Benchmark for TbCo3Ga2 (P6/mmm)

### Lattice constant a
| source | value | notes |
|---|---|---|
| DFT-PBE | 8.984 Å | calculated |
| experiment | 8.813 Å | diffraction |

### Lattice constant c
| source | value | notes |
|---|---|---|
| DFT-PBE | 3.838 Å | calculated |
| experiment | 4.063 Å | diffraction |